DFT results

- Co5Ge (#164): GGA-PBEsol average volume per atom 10.9 Å³/atom
- InAl3P3Sb (#25), uniaxial [001] strain of -1%: MACE-MPA-0 (machine-learned potential) average volume per atom 24.0 Å³/atom
- Sr2LaMn2O7 (#107), NM calculation: r²SCAN average volume per atom 11.9 Å³/atom
- post-aragonite CaCO3 (#59), at 2 GPa: GGA-PBEsol average volume per atom 10.1 Å³/atom [expt.: CaCO3 (R-3c) at ambient pressure: volume = 12.26 Å³/atom (diffraction)]
- In3Ga5As8 (R3m), at 1 GPa: GGA-PBEsol average volume per atom 24.4 Å³/atom
- Mo3Rh (#223), (110)-plane biaxial strain: +1.5%: GGA-PBEsol average volume per atom 15.2 Å³/atom
- LaAlO (#129), (001)-plane biaxial strain: +2%: PET-OMat-S (machine-learned potential) average volume per atom 23.3 Å³/atom
- KSbF6 (Fm-3m), +1% uniaxial strain along [001]: DFT-LDA average volume per atom 21.3 Å³/atom
- AuBi (#194): r²SCAN average volume per atom 25.6 Å³/atom
- C8H6Te2 (P21/c): rVV10 average volume per atom 13.3 Å³/atom
- Sn3Si3N8 (#146): PET-OMat-S (machine-learned potential) average volume per atom 12.5 Å³/atom
- C4Cl4S3 (#2), (001)-plane biaxial strain: +0.75%: MACE-MPA-0+D3(BJ) (machine-learned potential) (remark: doubtful: it relaxed to a cell whose proportions differ from the given one's by over 8%) average volume per atom 22.6 Å³/atom [expt.: unstrained C4Cl4S3 (P-1): volume = 21.18 Å³/atom (180 K, diffraction)]
- SrRuTeO6 (#163): GGA-PBEsol average volume per atom 14.1 Å³/atom
- Sb (Im-3m): vdW-DF average volume per atom 30.1 Å³/atom [expt.: Sb (R-3m): volume = 30.20 Å³/atom (diffraction)]
- Zr3TaNb8 (#160): HSE average volume per atom 19.5 Å³/atom
- Cu2Hf3Si4 (#12): GGA-PBEsol average volume per atom 15.1 Å³/atom
- Na3AuTe2 (#214): HSE average volume per atom 30.9 Å³/atom
- Sn2Cd3S3Se2 (Imm2): GGA-PBEsol average volume per atom 29.4 Å³/atom
- Ni3Sb2 (#72), (001)-plane biaxial strain: -1%: HSE average volume per atom 15.3 Å³/atom
- InBiS2 (#166), (0001)-plane biaxial strain: +1.6%: WC average volume per atom 26.5 Å³/atom
- Zr2GaB (R-3m), -0.5% biaxial strain in the (11-20) plane: r²SCAN+SOC average volume per atom 17.6 Å³/atom
- In2Ga7 (#162): GGA-PBEsol average volume per atom 19.9 Å³/atom
- TiCoGe (#189): MACE-MPA-0 (machine-learned potential) average volume per atom 13.8 Å³/atom
- CO2 (P42/mnm), at 2 GPa: HSE06+D3 average volume per atom 12.9 Å³/atom [expt.: CO2 (Pa-3) at ambient pressure: volume = 14.82 Å³/atom (150 K, diffraction)]
- Au5Zn3 (#123), (001)-plane biaxial strain: +1.5%: HSE average volume per atom 16.5 Å³/atom
- TiCu3 (Fm-3m): PET-OMAD-S (machine-learned potential) average volume per atom 12.4 Å³/atom
- In2GaAlN4 (#44), (001)-plane biaxial strain: -1%: GGA-PBEsol average volume per atom 13.2 Å³/atom
- Hf2SiNi4Ge4 (#71): r²SCAN average volume per atom 14.8 Å³/atom
- Mg2Sc6O (#225), at 1.5 GPa: DFT-LDA average volume per atom 19.1 Å³/atom
- MnFe3PtNi (#25), at 7.5 GPa: GGA-PBEsol (remark: doubtful) average volume per atom 11.3 Å³/atom
- AgAlS2 (#156), uniaxial [11-20] strain of -0.5%: HSE average volume per atom 18.3 Å³/atom [expt.: unstrained AgAlS2 (P3m1): volume = 18.14 Å³/atom (diffraction)]
- CrRuIrGa (#160), uniaxial [1-100] strain of -1%: r²SCAN average volume per atom 13.4 Å³/atom